First-principles data

At the GFN1-xTB (tight binding) level, rhombohedral bismuth monotelluride (BiTe) (R-3m) (remark: doubtful: it relaxed to a cell whose proportions differ from the given one's by over 8%) shows an average volume per atom of 29.0 A^3/atom. Experiment gives BiTe (P-3m1) a volume of 33.89 Å³/atom (diffraction).

According to DFT (PBE), W2Fe4ZnSn (R-3m) (no spin) has an a of 4.177 angstrom, a length of lattice vector c of 21.10 angstrom, a mass density of 12.12 g cm⁻³ and an average nearest-neighbor distance of 2.507 angstrom.

According to PET-OMAD-S (machine-learned potential), monoclinic WMoGe2Si2 (Cm) (remark: without LO-TO splitting) has an ω_max(Γ) of 365 cm⁻¹.

At the revPBE level, tetragonal lithium cobalt(II) phosphate (LiCoPO4) (I-4) (remark: doubtful: it includes the strain energy of another functional's geometry) shows a ΔE (vs. Pnma phase) of -71.93 meV atom⁻¹.